Computed values

| formula | symmetry | case | measured | functional | remark | result |
|---|---|---|---|---|---|---|
| tetragonal Bi5Ba8Te | I-4, no. 82 | Mn atom occupying a Bi lattice site (site 2 of 2), 1 in every 10 substituted | - | r2SCAN meta-GGA | - | a-axis lattice constant 10.67 Å; cell length c 10.71 Å; average bond length at the dopant site (8 nearest neighbors) 3.871 Å; change in average atomic volume 0.777 % |
| tetragonal Bi2AuY | P4/mmm, no. 123 | Sn atom occupying a Bi lattice site, 1 in every 16 substituted | - | r2SCAN meta-GGA | - | a-axis lattice constant 4.851 Å; cell length c 4.357 Å; average bond length at the dopant site (12 nearest neighbors) 3.240 Å; change in average atomic volume -0.341 % |
| orthorhombic VTiW2O8 | Imm2, no. 44 | - | - | GGA-PBEsol | - | a-axis lattice constant 6.716 Å; b-axis lattice constant 6.722 Å; cell length c 5.609 Å; volumetric mass density 7.796 g cm⁻³; nearest-neighbor distance averaged over all atoms 1.937 Å; smallest interatomic separation 1.884 Å |
| orthorhombic Al3P2As | Cmc2_1, no. 36 | Cd atom occupying an Al lattice site (site 2 of 3), 1 in every 36 substituted | - | r2SCAN meta-GGA | - | a-axis lattice constant 3.896 Å; b-axis lattice constant 20.44 Å; cell length c 6.455 Å; average bond length at the dopant site (4 nearest neighbors) 2.570 Å; change in average atomic volume 0.527 % |
| Zn3In2Se6 | P3m1 | - | - | r2SCAN+D3(BJ) | - | a-axis lattice constant 4.027 Å; cell length c 19.24 Å |
| tetragonal Al2Ga2La | I4/mmm, no. 139 | Ge atom occupying an Al lattice site, with 10% germanium | - | r2SCAN meta-GGA | - | a-axis lattice constant 4.293 Å; cell length c 11.05 Å; average bond length at the dopant site (4 nearest neighbors) 2.633 Å; change in average atomic volume 0.454 % |
| hexagonal Mn3Ge | P6_3/mmc, no. 194 | Be atom occupying a Ge lattice site, with 25% beryllium | - | GGA-PBEsol | doubtful: the cells may be in different spin or electronic states, so their differences needn't come from the stated change | a-axis lattice constant 5.048 Å; cell length c 4.049 Å; average bond length at the dopant site (12 nearest neighbors) 2.481 Å; change in average atomic volume -2.798 % |
| YbPdCu4 | F-43m | Ni substituting for Cu, 1 in 16 | - | r2SCAN meta-GGA | - | a-axis lattice constant 6.976 Å; average bond length at the dopant site (6 nearest neighbors) 2.455 Å; change in average atomic volume -0.595 % |
| orthorhombic Zn3HgSe4 | Pmn2_1, no. 31 | - | - | r2SCAN meta-GGA | - | a-axis lattice constant 8.168 Å; b-axis lattice constant 7.071 Å; cell length c 6.719 Å |
| monoclinic Al3Sc5 | C2/m, no. 12 | Ga atom occupying an Al lattice site (next to 12 Sc), 1 in every 12 substituted | - | r2SCAN meta-GGA | - | a-axis lattice constant 6.113 Å; b-axis lattice constant 6.114 Å; cell length c 9.305 Å; average bond length at the dopant site (12 nearest neighbors) 3.140 Å; change in average atomic volume -0.420 % |
| trigonal Pt3Sn2S2Se8 | P3m1, no. 156 | - | - | r2SCAN+D3(BJ) | - | a-axis lattice constant 3.730 Å; cell length c 27.89 Å |
| orthorhombic cesium tin fluoride | Pnma, no. 62 | - | - | r2SCAN meta-GGA | - | a-axis lattice constant 6.826 Å; b-axis lattice constant 4.467 Å; cell length c 14.68 Å |
| tetragonal CuAgK2F6 | I4/mmm, no. 139 | - | - | r2SCAN meta-GGA | - | a-axis lattice constant 5.883 Å; cell length c 8.320 Å |
| cubic ZrAg3KSe4 | P-43m, no. 215 | S atom occupying a Se lattice site, 1 in every 16 substituted | - | r2SCAN meta-GGA | - | a-axis lattice constant 6.470 Å; average bond length at the dopant site (5 nearest neighbors) 2.653 Å; change in average atomic volume -0.947 % |
| HfSeTe | F-43m | - | - | r2SCAN meta-GGA | - | a-axis lattice constant 11.22 Å; volumetric mass density 7.243 g cm⁻³; nearest-neighbor distance averaged over all atoms 2.754 Å; smallest interatomic separation 2.684 Å |
| α-cadmium diphosphide | - | In atom occupying a Cd lattice site, 1 in every 8 substituted | - | r2SCAN meta-GGA | - | a-axis lattice constant 9.892 Å; b-axis lattice constant 5.456 Å; cell length c 5.243 Å; average bond length at the dopant site (4 nearest neighbors) 2.612 Å; change in average atomic volume 0.797 % |
| monoclinic AlIn4P2Sb3 | C2, no. 5 | - | - | r2SCAN meta-GGA | - | a-axis lattice constant 13.73 Å; b-axis lattice constant 6.215 Å; cell length c 9.774 Å; volumetric mass density 5.100 g cm⁻³; nearest-neighbor distance averaged over all atoms 2.570 Å; angle between the a and c axes of the conventional cell 134.5 ° |
| monoclinic Al2GaSc4N7 | Cm, no. 8 | Pb atom occupying a Sc lattice site (site 3 of 4), 1 in every 12 substituted | - | r2SCAN meta-GGA | - | a-axis lattice constant 13.48 Å; b-axis lattice constant 3.079 Å; cell length c 7.597 Å; average bond length at the dopant site (6 nearest neighbors) 2.262 Å; change in average atomic volume 1.239 % |
| rhombohedral HgAsP | R3m, no. 160 | Se atom occupying a P lattice site, 1 in every 16 substituted | - | GGA-PBEsol | - | a-axis lattice constant 3.415 Å; cell length c 20.72 Å; average bond length at the dopant site (3 nearest neighbors) 2.555 Å; change in average atomic volume -3.523 % |
| Mg2CuGaS4 | I-42m | Se substituting for S, 1 in 16 | - | r2SCAN meta-GGA | - | a-axis lattice constant 5.512 Å; cell length c 10.95 Å; average bond length at the dopant site (4 nearest neighbors) 2.478 Å; change in average atomic volume 0.977 % |
| hexagonal In6SrBa4 | P-6m2, no. 187 | Al atom occupying an In lattice site (10-fold site), 1 in every 18 substituted | - | r2SCAN meta-GGA | - | a-axis lattice constant 6.331 Å; cell length c 11.37 Å; average bond length at the dopant site (10 nearest neighbors) 3.449 Å; change in average atomic volume -0.613 % |
| trigonal Mo2Ag6O7F3Cl | P3m1, no. 156 | - | a = 7.449, c = 5.919 Å (diffraction) | GGA-PBEsol | - | a-axis lattice constant 7.408 Å; cell length c 5.785 Å |
| Zr2Ti2VN5 | R-3m | - | - | r2SCAN meta-GGA | - | a-axis lattice constant 3.082 Å; cell length c 37.67 Å |
| tetragonal MnCsF4 | P4/n, no. 85 | Cd atom occupying a Mn lattice site, 1 in every 4 substituted | - | r2SCAN meta-GGA | - | a-axis lattice constant 8.022 Å; cell length c 6.473 Å; average bond length at the dopant site (4 nearest neighbors) 2.189 Å; change in average atomic volume 3.820 % |